Simulation summary

Al2Si2O7 [P21/c, #14]
functional: r²SCAN
cell volume per atom: 9.4 Å^3/atom

hafnium molybdenum silicide (HfMoSi2) [Pbam, #55]
functional: r²SCAN
cell volume per atom: 15.9 Å^3/atom

strontium indium selenide (SrIn2Se2) [R-3m, #166]
functional: r2SCAN+rVV10
cell volume per atom: 29.1 Å^3/atom

Ta-Os-Ir compound Ta24Os5Ir3 [Im-3, #204]
functional: GGA-PBEsol
cell volume per atom: 16.7 Å^3/atom

KSbO3-type potassium bismuthate
functional: BEEF-vdW
cell volume per atom: 17.9 Å^3/atom

CsMg2RhSb3O12H [P-1, #2]
functional: r²SCAN
cell volume per atom: 12.7 Å^3/atom

ordered Cs0.5K0.5Ge [P23, #195]
functional: r²SCAN
cell volume per atom: 36.9 Å^3/atom

sodium copper aluminum silicide (Na2CuAl4Si2) [I4/mmm, #139]
functional: r²SCAN
cell volume per atom: 18.8 Å^3/atom

Al4Tb3PrCa4Te16 [P-1, #2]
functional: r2SCAN+rVV10
cell volume per atom: 35.3 Å^3/atom

AlV4Si2As5 [Cmm2, #35]
functional: r²SCAN
cell volume per atom: 14.8 Å^3/atom

CuLiKPO4 [P21212, #18]
functional: HSE
cell volume per atom: 12.6 Å^3/atom

GaCsS2-mC16
functional: r²SCAN
cell volume per atom: 31.6 Å^3/atom
measured: volume 30.83 Å³/atom (diffraction)